1. magnesium boron nitride (space group P4/mmm), -2% biaxial strain in the (001) plane: TPSSh calculated smallest direct gap 1.319 eV
2. alpha-silver gallium oxide (space group R-3m): AM05 calculated smallest direct gap 1.875 eV; vs measured: AgGaO2 (Pna21): band gap 2.19 eV (powder)